DFT results

VTa₃O₁₀ (Pm), under 15 GPa pressure by MACE-MPA-0 (machine-learned potential) -> average volume per atom 12.8 Å³/atom
wurtzite CdTe, initial space group Cmc21 by DFT-LDA -> average volume per atom 33.1 Å³/atom [experiment: CdTe (F-43m): volume = 34.01 Å³/atom (diffraction)]
Li3Bi (P63/mmc), +2.4% uniaxial strain along [11-20], other dimensions held by vdW-DF-C09 (remark: without LO-TO splitting) -> highest optical phonon frequency at Γ 409 cm-1
CaMnF4 (I4/mcm) by PBE+U -> ΔH_f -3.58 eV atom⁻¹
Ni₃Mg₃As₄ (P4̄3m) by DFT (PBEsol) (remark: without LO-TO splitting) -> highest optical phonon frequency at Γ 295 cm-1
Al₄SbPAs₂ (Pm) by PET-OMat-S (machine-learned potential) (remark: without LO-TO splitting) -> highest optical phonon frequency at Γ 391 cm-1
KBiO2 (R-3m) by DFT (PBEsol) -> m_e* 0.34 mₑ
MnHgTe₂ (Cm) by DFT (PBE) -> average volume per atom 34.2 Å³/atom
Al₂FeLa₃O₉ (P4/mmm), -1.5% [001] uniaxial strain by DFT (PBE) -> average volume per atom 11.1 Å³/atom
VYSr₂O₆ (Fm3̄m) by TPSS -> calculated minimum direct band gap 1.594 eV
B2 AgMg (Pm3̄m), under biaxial strain of -0.75% in the (111) plane by vdW-DF-C09 -> lowest optical phonon frequency at Γ (imaginary shown as negative) 224.5 cm-1
Nb₂Mn₂Li₂O₉ (C2/c) by PBE+U -> maximum local spin moment 3.870 Bohr magnetons
AgSe₂NbO₇ (Cmcm) by r2SCAN+D3(BJ) -> average volume per atom 13.8 Å³/atom [experiment: volume = 14.10 Å³/atom (293 K, diffraction)]
SmAsO4 (I41/a) by DFT (PBEsol) -> maximum local spin moment 4.960 Bohr magnetons
Zr₂SrBaO₆ (Amm2), -0.5% [001] uniaxial strain by DFT (PBEsol) -> average volume per atom 14.4 Å³/atom
ZnCdS₂ (P3m1), under biaxial strain of +1% in the (0001) plane by DFT (PBEsol) -> orientationally averaged effective hole mass (harmonic average) 0.393 mₑ, E_strained − E_unstrained 1.366 meV per atom, ⟨σ_∥⟩ (tension positive) 1.128 GPa
TiZrTe₄, two-dimensional structure, biaxially strained in plane by -1.2% by DFT-LDA -> work function 5.07 eV
Nb₂Ti₄C₃N₃ (Pm), under biaxial strain of +1.6% in the (001) plane, other dimensions fixed by DFT (PBEsol) -> calculated electronic band gap 0.00 eV
CdGe₂I₆ (P3̄m1), under biaxial strain of +3% in the (0001) plane by rev-vdW-DF2 -> strain perpendicular to the (0001) plane -2.205 %
Rb₄STe (R3̄m) by DFT-LDA -> average volume per atom 41.2 Å³/atom
Fe3CoPd3Ni5 (Pmm2) by DFT (PBE) -> density of states within about 0.4 eV of the Fermi energy 0.838 states/eV per atom, electron spin polarization in an energy window around E_F -62.51 %, maximum local spin moment 3.086 Bohr magnetons
MoWSe₂Te₂ (P2₁/m) by PBE+D3(BJ) -> lattice parameter a 6.093 Å, b 3.363 Å, c 13.46 Å, density ρ 8.403 g/cc, mean NN distance 2.622 Å, angle between the a and c axes of the conventional cell 96.81 °
GeSiO₄ (C2), under biaxial strain of -0.8% in the (001) plane by DFT (PBE) -> average volume per atom 15.7 Å³/atom
NaH₂PO₃Te (Cm) by DFT (PBEsol) -> m_e* 0.52 mₑ